Sc3Ga2N5 (I-4m2) was studied in HSE, where its calculated band gap equals 3.24 eV.

Li<sub>2</sub>BaSiO<sub>4</sub> (I-42m, no. 121) was studied in PBEsol+D3(BJ), where its m<sub>e</sub>* equals 0.50 m0.

Within HSE, InSiO<sub>3</sub> (P-31m, no. 162) is found to have an atomic volume of 13.5 Å3/atom.

Within r2SCAN+rVV10, Sn<sub>2</sub>Se<sub>3</sub>Te (P-6m2, no. 187) (constrained to the Ti<sub>2</sub>Se<sub>3</sub>Te lattice) is found to have a mean nearest-neighbour distance of 2.774 Å and a Sn-site bond length averaged over the 6 nearest neighbours of 2.775 Å.

NpN<sub>2</sub> (Fm-3m, no. 225) was studied in rMS-RPBEl, where its atomic volume equals 11.7 Å3/atom. As measured, it has a volume of 12.57 Å³/atom (298 K, diffraction).

Within MACE-MPA-0 (machine-learned potential), MnCoHfSi2 (I-4m2) (remark: doubtful: it relaxed to a cell whose proportions differ from the given one's by over 8%) is found to have an elastic tensor component C<sub>44</sub> of 95.04 GPa, a ν (Hill average) of 0.284, a polycrystalline P-wave velocity of 5.753 km/s, a polycrystalline shear wave velocity of 3.161 km/s and a Debye temperature from elastic constants of 435.9 K.

NbW2Se2Te4 (P3m1) was studied in rVV10, where its E<sub>form</sub> equals -0.24 eV/atom.

Within r²SCAN, BaBiCuSe<sub>3</sub> (Cmcm, no. 63) (remark: doubtful) is found to have a m<sub>e</sub>* of 0.28 m0.